Calculated properties

Crystal	Symmetry	Theory	Result	experimental value
LiBI4	I-4	hybrid DFT (HSE06)	calculated direct band gap 4.15 eV	-
monoclinic aluminum niobate	-	optB86b-vdW	calculated direct band gap 3.80 eV	-
ScSn2TaO6	R3m	hybrid DFT (HSE06)	calculated direct band gap 3.65 eV	-
As4S	Pmma	hybrid DFT (HSE06)	calculated direct band gap 1.38 eV	-
YAgTe2	R-3m	r2SCAN+rVV10	calculated direct band gap 2.00 eV	-
Li2BaGeS4	I-42m	hybrid DFT (HSE06)	calculated direct band gap 3.15 eV	band gap 3.66 eV (powder)
indium(I) bromide	Cmcm	HSE06+D3	calculated direct band gap 1.61 eV; crystallographic density Dx 5.27 g/cm³	smallest direct gap 2.33 eV (2 K, polarised reflection), density 4.96 g/cm³ (orthorhombic, 298 K)
orthorhombic inverse perovskite Ca3SiO	Pnma	hybrid DFT (HSE06)	calculated direct band gap 0.62 eV; crystallographic density Dx 2.62 g/cm³; E_hull (compound itself excluded from the hull) -17 meV/atom	band gap 0.87 eV (powder, diffuse reflectance)